Calculated properties

## Mg2GeO4 (Pbam), (110) surface, 8.9 Å film
LAK results
electron affinity: 3.31 eV

## dibarium nitride(10$\bar{1}$1) (R$\bar{3}$m), 16.8-Å-thick slab
HSE06 hybrid DFT results
remark: doubtful
work function: 1.98 eV

## Hf3Ti5Co4Au4 (Cm)
r2SCAN meta-GGA results
density of states within about 0.4 eV of the Fermi level: 0.709 states/eV per atom
energy of mixing from Hf2CoAu and Ti2CoAu in the P21/m structure: 22.62 meV/atom

## B4 magnesium selenide, substitutional Ir impurity at the Mg site (Ir$_\text{Mg}$), 6.25% Ir doping
DFT (PBEsol) results
net spin moment of the cell: 3 μB
largest spin moment on one atom: 1.486 μB

## BiAt (C2/m), substitutional Te impurity at the Bi site (Te$_\text{Bi}$) (5-fold site), on 1 of 12 sublattice sites
r²SCAN+rVV10 results
remark: doubtful: it includes the strain energy of another functional's geometry
substitution energy: 1.13 eV

## Mn$_2$Cr$_3$AlSe$_8$ (R$\bar{3}$m), substitutional As impurity at the Se site (As$_\text{Se}$) (next to 3 Cr and 1 Mn), on 1 of 16 sublattice sites
vdW-DF-cx results
theoretical gap between filled and empty levels: 0.000 eV

## stannite CZGS, substitutional Cr impurity at the Cu site (Cr$_\text{Cu}$), on 1 of 10 sublattice sites
HSE06 hybrid DFT results
remark: doubtful: it includes the strain energy of another functional's geometry
substitution energy: 0.21 eV

## YWB$_4$(010) (Pbam), 11.6-Å-thick slab
N12-SX results
remark: doubtful: the k-mesh, or the interpolation on it, may be too coarse
work function: 4.32 eV

## Zr$_2$AuB$_2$ (Cmmm), substitutional Sc impurity at the Zr site (Sc$_\text{Zr}$), on 1 of 12 sublattice sites
r²SCAN+D3(BJ)-ATM results
substitution energy: 0.19 eV

## Fe5Si3 (I4/mcm)
DFT (PBEsol) results
density of states within about 0.4 eV of the Fermi level: 0.881 states/eV per atom
spin polarisation near the Fermi level: -34.53 %
largest spin moment on one atom: 1.868 μB
experiment: Fe5Si3 (Mn5Si3 type, P63/mcm): ordered moment 1.55 μB (for Fe, other of two inequivalent Fe sites)

## Sc$_4$As$_3$Te (Cmmm), substitutional P impurity at the Te site (P$_\text{Te}$), on 1 of 4 sublattice sites
DFT (PBEsol) results
density of states within about 0.4 eV of the Fermi level: 0.248 states/eV per atom

## CaPt6B2 (P6/mmm), (10-11) surface, 3.6 Å film
HSE06 hybrid DFT results
density of states within about 0.2 eV of the Fermi level: 0.254 states/eV per atom

## MgCd$_2$Se$_3$ (Cm), neutral Mg interstitial (Mg$_\text{i}$), 24-atom cell, μ$_i$ = μ$_i$(pure element)
HSE06 hybrid DFT results
remark: doubtful: it includes the strain energy of another functional's geometry
formation energy: 1.63 eV

## Sc4IrPd3 (P4/mmm), Ag substituting for Pd (14-fold site), 1 in 12
HSE06 hybrid DFT results
remark: doubtful
substitution energy: 1.72 eV

## stishovite (silicon dioxide) (P4$_2$/mnm), (100) surface, 8.4-Å-thick slab
r2SCAN meta-GGA results
theoretical smallest direct gap: 5.571 eV
experiment: bulk SiO2 (P42/mnm): optical gap 8.75 eV (single crystal, 290 K, optical absorption threshold)

## FeSO4F (C2/c), N substituting for O (site 1 of 2), 1 in 16
LDA+U results
remark: not the ground state
net spin moment of the cell: 19 μB
largest spin moment on one atom: 4.229 μB